Calculated properties

beta-bismuth monoiodide in C2/m, #12 by r2SCAN+D3(BJ) -> V/N 40.9 A^3/atom [experimental value: volume 39.78 Å³/atom (diffraction)]
B7N3P3As in Imm2, #44 by HSE06 -> maximum first-shell bond length around phosphorus 1.901 Å
BeCdZnSe3 in Imm2, -3.6% uniaxial strain along [010], other dimensions held by LDA -> strain energy 10.66 meV atom⁻¹, axial stress under uniaxial loading (tensile positive) -4.346 GPa
Ru2Ni3Al3Si2 in Amm2, +3% biaxial strain in the (001) plane by r2SCAN -> unit cell dimension a 3.010 Å, b 4.162 Å, lattice parameter c 19.83 Å, ρ 6.890 g/cc, mean nearest-neighbour distance 2.443 Å, shortest Al–neighbor distance in the first coordination shell 2.478 Å
PtNi7 in P-6m2, #187 by MACE-MPA-0 (machine-learned potential) -> elastic modulus C44 64.92 GPa, Poisson's ratio (Voigt–Reuss–Hill average) 0.326, longitudinal wave speed cL in a polycrystal 5.393 km s⁻¹, polycrystalline shear wave velocity 2.738 km s⁻¹, Debye temperature (elastic) 403.5 K
CsLiHgF6 in P-31m, #162 by vdW-DF3-opt2 -> theoretical band gap 0.00 eV
KSnAs in P6_3mc, #186, with the lattice vectors of KSnSb by rSCAN -> harmonic mean of the directional hole effective masses 0.377 m_0
PbAg2GeO4 in I222, #23 by r2SCAN -> V/N 14.8 A^3/atom
ilmenite-type ZnSiO3 in R-3, +3.6% uniaxial strain along [0001], other dimensions held by PBEsol (remark: doubtful) -> harmonic mean of the directional hole effective masses 1.761 m_0
CaAs4 in P2_1/c, #14 by GLLB-SC -> harmonic mean of the directional hole effective masses 0.782 m_0
Pd3Sn in Fm-3m, #225 by RPA@r2SCAN (remark: doubtful: it includes the strain energy of another functional's geometry) -> formation energy -0.55 eV per atom
CaYSe2 in P4/mmm, #123 by r2SCAN -> V/N 24.7 A^3/atom
C10H6As4O4 in Fmmm, #69, -2.4% (001) biaxial strain by r2SCAN+D3(BJ) -> V/N 14.1 A^3/atom
LuCuSb2 in P4/nmm by SG4 -> V/N 21.1 A^3/atom
Ru2In3Pb in Pmna, #53 by r2SCAN -> V/N 21.7 A^3/atom
C5H8O3S2 in P2_1/c, #14 by HSE06+D3 -> unit cell dimension a 4.666 Å, b 14.83 Å, lattice parameter c 11.85 Å, ρ 1.494 g/cc, mean nearest-neighbour distance 1.189 Å, interaxial angle β in the conventional cell 102.3 ° [experimental value: a = 4.739, b = 14.784 Å (single crystal, 150 K, single-crystal X-ray diffraction, on the paper's own axes)]